Computed values

foordite (tin niobate) | optB88-vdW | cell volume per atom: 13.2 Å³/atom; vs observed: volume = 12.87 Å³/atom (diffraction)
HfAu2 (space group I4/mmm) | r2SCAN0 | cell volume per atom: 18.2 Å³/atom
Pd3P2S8 (palladium thiophosphate) (space group P-3m1) | DFT (PBEsol) | ΔE_f: -0.35 eV atom⁻¹
C14 Al2Hf | rev-vdW-DF2 | ΔE_f: -0.44 eV atom⁻¹
α-MnS (space group Fm-3m), on the r2SCAN structure | PBE0 | calculated min. direct gap: 4.21 eV
franklinite (zinc ferrite) | PBE+D3 | maximum phonon frequency at Γ with the non-analytical term correction: 603 cm-1
La3Ni (space group Pnma) | rev-vdW-DF2 | cell volume per atom: 29.2 Å³/atom
forsterite (magnesium orthosilicate) | BEEF-vdW | bulk modulus: 115 GPa; vs observed: bulk modulus = 129 GPa (olivine, 298 K)
wurtzite aluminum nitride (space group P63mc) | AM05 | calculated band gap: 4.17 eV; vs observed: band gap = 5.9 eV (wurtzite, 300 K)
Mo2BC (molybdenum borocarbide) (space group Cmcm) | r2SCAN+rVV10 | longitudinal sound velocity: 8.35 km/s | S-wave velocity V_S: 4.79 km/s | Debye temperature: 727 K; vs observed: Debye temperature = 529 K (orthorhombic, calorimetric, counted per Mo atom only)
Li2GeO3 (lithium metagermanate) (space group Cmc21) | BLYP | calculated band gap: 3.57 eV; vs observed: optical gap = 6.0 eV
KF (potassium fluoride) (space group Fm-3m), at the r2SCAN geometry | B3LYP | calculated band gap: 8.48 eV; vs observed: band gap = 11.0 eV (rock-salt, approximate)
rhombohedral perovskite cesium germanium tribromide | optB88-vdW | lattice parameter a: 7.863 Å | length of lattice vector c: 9.835 Å; vs observed: a = 7.899, c = 9.998 Å (powder X-ray diffraction)
Pt (space group Fm-3m) | rVV10 | lattice parameter a: 4.018 Å; vs observed: a = 3.912 Å (fcc (A1))
α-cobalt iodide (space group P-3m1) | DFT (PBEsol) | Co spin magnetic moment m_s: 0.89 Bohr magnetons
WOCl4 (tungsten oxytetrachloride) (space group I4) | MS2 | lattice parameter a: 9.023 Å | length of lattice vector c: 3.920 Å; vs observed: a = 8.48, c = 3.99 Å